Calculated properties

Crystal & Space group & Case & lab value & Method & Remark & Result \\
\hline
LiFeC2O6 & R32 & +1.5% uniaxial strain along [0001] & - & PBE+U & - & largest single-site spin moment (m$_{max}$) 4.222 μB \\
4H-ZnS & - & - & band gap 3.85 eV (4H) & HSE & - & theoretical smallest direct gap 3.519 eV \\
VZr$_{5}$C$_{4}$ & P-3m1, trigonal & - & - & GGA-PBEsol & - & volume per atom 15 Å³ per atom \\
V6Ir7Ga8Al8 & I4mm & - & - & GGA-PBE & - & largest single-site spin moment (m$_{max}$) 1.880 μB \\
Al$_{6}$P$_{5}$As & P-4m2, tetragonal & external pressure of 1 GPa & - & GGA-PBEsol & without LO-TO splitting & ω$_{max}$(Γ) 478 1/cm \\
GaSc$_{2}$Y$_{2}$N$_{5}$ & C2/m, monoclinic & - & - & GGA-PBEsol & - & heat of formation -1.5 eV per atom \\
CoHfGe$_{2}$Si$_{2}$ & R3m, rhombohedral & - & - & r²SCAN & - & volume per atom 16 Å³ per atom \\
AsI$_{3}$ & P-31m, trigonal & - & AsI3 (R-3): formation enthalpy -57 kJ/mol (298 K) & PET-OMat-S+D3(BJ) (machine-learned potential) & - & heat of formation -0.5 eV per atom \\
GaAuSeTe & P4mm, tetragonal & - & - & PET-OMat-S (machine-learned potential) & without LO-TO splitting & ω$_{max}$(Γ) 147 1/cm \\
Ni$_{2}$Pr$_{3}$Si$_{7}$ & Amm2, orthorhombic & - & - & GGA-PBE & - & volume per atom 18 Å³ per atom \\
AgSiF6 & No. 2 & - & - & GGA-PBEsol & - & crystal density 4.198 g/cm³; average nearest-neighbor distance 1.753 Å; lattice parameter a 4.843 Å; lattice parameter b 5.035 Å; c-axis lattice parameter 5.227 Å; average Si-site bond length (6 nearest neighbors) 1.708 Å \\
Cu2Sb & P4/nmm & +0.75% biaxial strain in the (001) plane & unstrained Cu2Sb (C38 type, tetragonal, P4/nmm): a = 4, c = 6.103 Å (X-ray diffraction); unstrained Cu2Sb (cuprostibite, P4/nmm): density 8.42 g/cm³ (calculated from cell, natural mineral, X-ray) & GGA-PBE & - & lattice parameter a 4.063 Å; c-axis lattice parameter 6.104 Å; crystal density 8.203 g/cm³; average nearest-neighbor distance 2.615 Å; d$_{min}$(Sb–first shell) 2.664 Å; d$_{max}$ from Sb to its first coordination shell 2.881 Å \\
wurtzite HgS & P6$_{3}$mc, hexagonal & - & - & CHGNet 0.3.0+D3(BJ) (machine-learned potential) & - & lowest zone-centre optic mode frequency (negative when imaginary) 29.17 1/cm \\
Mg2CdO3 & C2/m & - & - & GGA-PBEsol & - & conduction-band effective mass 0.26 m_e \\
ordered InGa$_{0.5}$Al$_{0.5}$O$_{3}$ & Cm, monoclinic & biaxially strained by +2% in the (001) plane & - & GGA-PBEsol & doubtful & harmonic average of the effective mass of holes over crystal directions 2.598 m_e \\
MnFeNi6 & P4/mmm & - & - & RPBE & - & volume per atom 12 Å³ per atom \\
Al2NP & Pmn21 & - & - & DFT-LDA & - & theoretical band gap 0.2 eV \\
HfZr2TiO8 & Amm2 & - & - & r²SCAN & - & volume per atom 11 Å³ per atom \\
Ga2O3 & C2/c & on the lattice of Ru2O3 & unstrained Ga2O3 (β, C2/m): band gap 4.8 eV (298 K) & HSE06+D3(BJ) & - & theoretical band gap 3.2 eV \\
orthorhombic Ca$_{2}$Si & - & - & - & PBE+D3(BJ) & - & volume per atom 27 Å³ per atom \\
ordered Sr$_{0.5}$Ca$_{0.5}$CoO$_{2}$ & I4/mmm, tetragonal & biaxially strained by +0.75% in the (110) plane & - & GGA-PBE & - & DOS near E$_{F}$ (about ±0.2 eV) 0.666 states/eV per atom; spin polarization P close to the Fermi level -74.82 %; largest single-site spin moment (m$_{max}$) 1.772 μB; ΔE vs. the undeformed cell 0.700 meV atom⁻¹; mean biaxial stress (tension positive) 1.300 GPa \\
ordered Sr$_{0.5}$Ba$_{0.5}$TiO$_{3}$ & P4/mmm, tetragonal & biaxially strained by -2% in the (001) plane & - & GGA-PBEsol & - & conduction-band effective mass 0.55 m_e \\
HfZr4CN4 & R-3m & +4.5% uniaxial strain along [0001], other dimensions held & - & DFT-LDA & - & average nearest-neighbor distance 2.288 Å; d$_{min}$(Hf–first shell) 2.263 Å; d$_{max}$ from Hf to its first coordination shell 2.263 Å \\
ordered GeS$_{0.5}$Se$_{0.5}$ & Pmn2$_{1}$, orthorhombic & biaxially strained by +1.2% in the (010) plane & - & DFT-LDA & - & ΔE vs. the undeformed cell 1.758 meV atom⁻¹; mean biaxial stress (tension positive) 1.331 GPa \\
cubic VC & - & biaxially strained by -0.8% in the (001) plane & - & DFT-LDA & - & DOS near E$_{F}$ (about ±0.2 eV) 0.542 states/eV per atom; mean carrier speed at the Fermi energy 4.793 10⁵ m/s \\
ordered Ge$_{0.5}$Si$_{0.5}$O$_{2}$ & P6$_{3}$, hexagonal & biaxially strained by -2% in the (0001) plane & - & HSE06@PBE & - & theoretical band gap 6.2 eV \\
face-centered cubic Ti & - & - & Ti (P63/mmc): shear modulus 44.8 GPa (polycrystal, annealed), Young's modulus 120 GPa (typical value), Poisson's ratio 0.32 (298 K) & CHGNet 0.3.0 (machine-learned potential) & - & Hill-averaged shear modulus G$_{H}$ 6.06 GPa; Young's modulus E in the Hill approximation 17.75 GPa; stiffness matrix element C11 87.93 GPa; stiffness matrix element C12 81.40 GPa; stiffness matrix element C44 9.16 GPa; Poisson's ratio (Voigt–Reuss–Hill average) 0.465 \\
Fe$_{6}$ZrGe$_{6}$ & P6/mmm, hexagonal & treated as non-magnetic & Fe6ZrGe6 (P6/mmm): volume 13.59 Å³/atom (diffraction) & GGA-PBE & - & volume per atom 13 Å³ per atom \\
NbHfP$_{2}$ & P-3m1, trigonal & P-3m1 ordering, 25% unlike pairs & - & GGA-PBEsol & - & crystal density 8.290 g/cm³; average nearest-neighbor distance 2.517 Å; lattice parameter a 3.587 Å; c-axis lattice parameter 23.97 Å \\
Sn2Pb3Si3 & Pm & -2.4% biaxial strain in the (001) plane, other dimensions held & - & GGA-PBE & doubtful & ΔE vs. the undeformed cell 9.502 meV atom⁻¹ \\
ordered Ge$_{0.25}$Si$_{0.75}$ & R3m, rhombohedral & biaxially strained by -1.5% in the (0001) plane & - & r²SCAN+rVV10 & - & volume per atom 20 Å³ per atom \\
As$_{2}$Se$_{3}$ & C2/m, monoclinic & -1% uniaxial deformation along [001] & unstrained As2Se3 (C2/m): volume 23.13 Å³/atom (diffraction) & CHGNet 0.3.0+D3(BJ) (machine-learned potential) & doubtful: it relaxed to a cell whose proportions differ from the given one's by over 8% & volume per atom 23 Å³ per atom \\